With r2SCAN, we obtain for the (10-10) surface of ScCuIn in P-62m (6.3 Å film) a work function of 3.83 eV.
Calculations on Mg4In2N(110) surface in I41/amd, #141 (4.6 Å thick film) with r2SCAN yield a calculated band gap of 0.00 eV.
With HISS, we obtain for PbSnSe2 in R-3m, #166 a calculated smallest direct gap of 0.301 eV.
With r2SCAN, we obtain for Pt3Al2(0001) surface in P63/mmc, #194 (6.5 Å thick film) a surface energy of 1.10 J/m².
Calculations on NaICl2(10-10) surface in P63/mmc, #194 (15.2 Å thick film) with HSEsol yield a calculated band gap of 2.48 eV.
With HSE06, we obtain for ZrCuSn(11-20) surface in P63mc, #186 (6.6 Å thick film) a work function of 4.16 eV.
Calculations on V_Si⁰ (site 2 of 7) in TiSi7C8 in Cm, #8 (32-atom simulation cell) with DD-RSH-CAM (remark: doubtful: the cell, or its vacuum, may be too small for this result) yield a calculated widest gap near the Fermi level of 2.103 eV and a calculated gap between filled and empty levels of 2.103 eV.
Calculations on Zn_Co in Co2ZrSi2 in I4/mmm, #139 (substitution level 1/10) with r2SCAN yield a lattice constant a of 3.732 Å, a lattice constant c of 9.674 Å, a mean distance from the doped site to its 4 nearest neighbours of 2.340 Å and a change in volume per atom of 1.449 %.
With PBEsol, we obtain for NbMoN2(11-20) surface in P63/mmc, #194 (7.2 Å thick film) a work function of 3.89 eV.
With r2SCAN, we obtain for Sn substituting for Ir in Ca4IrO6 in R-3c (1 in 4) a substitution energy of -2.32 eV.
Calculations on PdAu2Al6(100) surface in Immm, #71 (8.5 Å thick film) with LDA (remark: doubtful: it includes the strain energy of another functional's geometry) yield a surface energy of 1.45 J/m².
With DD-RSH-CAM, we obtain for Sr2ZrMnO6 in Fm-3m, #225 (remark: not the ground state) a magnetic moment of 0.30 μB per atom.
With r²SCAN+SOC, we obtain for Sr2PtSn6(0001) surface in P-3m1, #164 (12.0 Å thick film) a work function of 4.32 eV.
Calculations on MnBiO4 in I41/amd, #141 with r²SCAN+rVV10 yield a largest spin moment on one atom of 1.609 μB.
With HSE06, we obtain for the (001) surface of La2WN4 in Fddd (13.1 Å film) a mean distance to the nearest neighbour of 2.022 Å, a distance between the film's outermost nuclei of 11.48 Å and a shortest distance between two atoms of 1.854 Å.
With PBEsol, we obtain for a (100)-oriented slab of MgY4In3 (approx. thickness: 10 Å, orientation: {110} (parent cubic basis), substitution: Pb for outermost In) a mean distance to the nearest neighbour of 3.167 Å, a height between the outermost atoms of 8.630 Å and a distance from a replaced site to the nearest atom of the rest of the film of 3.122 Å.
With r2SCAN, we obtain for Gd_W in tetragonal barium tungstate (substitution level 1/4) a substitution energy of 5.91 eV.
With r2SCAN, we obtain for Cu substituting for Pd (site 3 of 7) in Fe3Pd13 in Amm2 (1 in 26) a lattice constant a of 7.700 Å, a lattice constant b of 7.611 Å, a lattice constant c of 7.897 Å, a mean distance from the doped site to its 12 nearest neighbours of 2.725 Å and a change in volume per atom of -0.670 %.
With LDA, we obtain for CaRuCuSi2(100) surface in I-4m2, #119 (11.9 Å thick film) (remark: doubtful: it includes the strain energy of another functional's geometry) a surface energy of 1.66 J/m².
Calculations on Sr3Si5 in P31m, #157 with vdW-DF2 yield a density of states within about 0.4 eV of the Fermi level of 0.297 states/eV per atom.
With r²SCAN+D3(BJ)+SOC, we obtain for Ti_Zr in zirconium tritelluride (ZrTe3) in P21/m, #11 (substitution level 1/8) (remark: doubtful: it includes the strain energy of another functional's geometry) a substitution energy of 1.11 eV.
Experiment gives Ca2CdAs2 (Cmc21) a volume of 25.44 Å³/atom (296 K, diffraction). With HSE06, we obtain for Ca2CdAs2 in Cmc21 a volume of 25.7 Å³ per atom.
With PBEsol, we obtain for P_N⁰ (site 5 of 5) in Ga5AlN5P in Cm, #8 (supercell size: 36 atoms, reference: pure elements) a formation energy of 2.21 eV.
With LAK, we obtain for Sr substituting for K in KReO4 in C2/c (1 in 4) (remark: doubtful: it includes the strain energy of another functional's geometry) a substitution energy of -1.70 eV.